Calculations on TiO2 in P42/nmc (on the lattice of HfO2) with GW (G0W0@PBE) yield a theoretical bandgap energy of 2.9 eV. When TiO2 (TiO2(B)) is measured, the band gap is 3.0 eV (n-type).

With DFT-LDA, we obtain for a two-dimensional structure of ReMoS4 (-0.75% biaxial strain in its plane) a theoretical bandgap energy of 0.0 eV.

Calculations on a two-dimensional structure of Cr2I2ClBr3 with HSE06 hybrid DFT yield a theoretical bandgap energy of 2.6 eV.

Calculations on ordered Al0.5Ga1.5O3 in Cm, #8 (+2% biaxial strain in the (010) plane) with PBE+D3(BJ) yield a theoretical bandgap energy of 2.5 eV. In the lab, Al0.5Ga1.5O3 (alloy, monoclinic beta, C2/m) shows a band gap of 5.15 eV (film, XPS energy loss onset).